Computed values

Within SG4, Ag8In3Sb (R3m) is found to have a cell volume per atom of 19.4 Å^3/atom. Within MACE-MPA-0 (machine-learned potential), Ba3ZnSe4 (R-3c) is found to have a G_Hill of 19.27 GPa, an isotropic Young's modulus in the Voigt–Reuss–Hill (VRH) scheme of 48.94 GPa, a C11 of 69.40 GPa, a C12 of 24.12 GPa, a C13 of 18.81 GPa and a C33 of 58.89 GPa. Within HSE06, VAu2 (Cmcm) (biaxially strained by +3.6% in the (010) plane) is found to have a magnetization M of 0.00 μ_B/atom. Within HSEsol, Y3PtCd2 (P-3m1) is found to have a calculated energy band gap of 0.00 eV. UAu2Si2 (P4/nmm) was studied in r2SCAN (remark: not the ground state), where its mean density of states in a window of roughly ±0.2 eV centred on EF equals 0.817 states/eV per atom, its spin polarization near the Fermi level equals 66.41 % and its maximum spin magnetic moment on a single atom equals 2.559 Bohr magnetons. As measured, UAu2Si2 (tetragonal ThCr2Si2 type, I4/mmm) has an ordered moment of 0.9 μB (single crystal, for U, 2 K, single-crystal neutron diffraction with bulk magnetization). Rh6SnPb (Cm) was studied in mBEEF (remark: doubtful: it includes the strain energy of another functional's geometry), where its total energy with respect to the Cmmm-ordered phase equals -2.232 meV atom⁻¹. Within HSE06+D3(BJ), carbon (I4/mmm) is found to have a calculated energy band gap of 0.00 eV. When C (diamond, Fd-3m) is measured, the band gap is 5.4 eV (300 K). Within PET-OMAD-S (machine-learned potential), Ca2Se3 (P-1) is found to have a G_Hill of 19.67 GPa, an isotropic Young's modulus in the Voigt–Reuss–Hill (VRH) scheme of 51.49 GPa, a Poisson's ratio νH in the Hill approximation of 0.309, an aggregate compressional wave velocity VP of 4.153 km s⁻¹, a polycrystalline transverse sound velocity of 2.184 km s⁻¹ and an elastic Debye temperature θD of 246.9 K. Mn7Al2 (P-3m1) was studied in PET-OMat-S (machine-learned potential), where its C44 equals 76.37 GPa, its Poisson's ratio νH in the Hill approximation equals 0.208, its aggregate compressional wave velocity VP equals 5.907 km s⁻¹, its polycrystalline transverse sound velocity equals 3.588 km s⁻¹ and its elastic Debye temperature θD equals 520.9 K. Within PBEsol, MgCdZn2O4 (I-42m) is found to have a calculated minimum direct band gap of 0.806 eV. Within PBEsol, CrNi2AuN (P4/mmm) (remark: not the ground state) is found to have an elastic Debye temperature θD of 418.3 K. Within GFN1-xTB (tight binding), In4NP2As (I-42m) (remark: doubtful: a label or description may not fit the structure that was computed) is found to have a ΔE relative to the Pmm2 ordered structure (29% unlike pairs) of 1.660 meV atom⁻¹. FeCo4Pd (P6/mmm) was studied in PBEsol, where its bulk elastic modulus equals 218 GPa. Lu2InSi2 (Immm) (same cell size and shape as Lu2AlSi2) was studied in r2SCAN, where its nearest-neighbor distance averaged over all atoms equals 2.580 Å and its average distance from the In site to its 4 nearest neighbors equals 2.615 Å. FeAu (R-3m) was studied in rSCAN (remark: doubtful: it includes the strain energy of another functional's geometry), where its formation enthalpy equals 0.24 eV atom⁻¹. CrSi (P213) (+3% biaxial strain in the (111) plane, other dimensions held) was studied in BEEF-vdW (remark: doubtful: the average over energy may be far from the value at the Fermi level itself, and can even change the other way), where its mean density of states in a window of roughly ±0.2 eV centred on EF equals 1.184 states/eV per atom.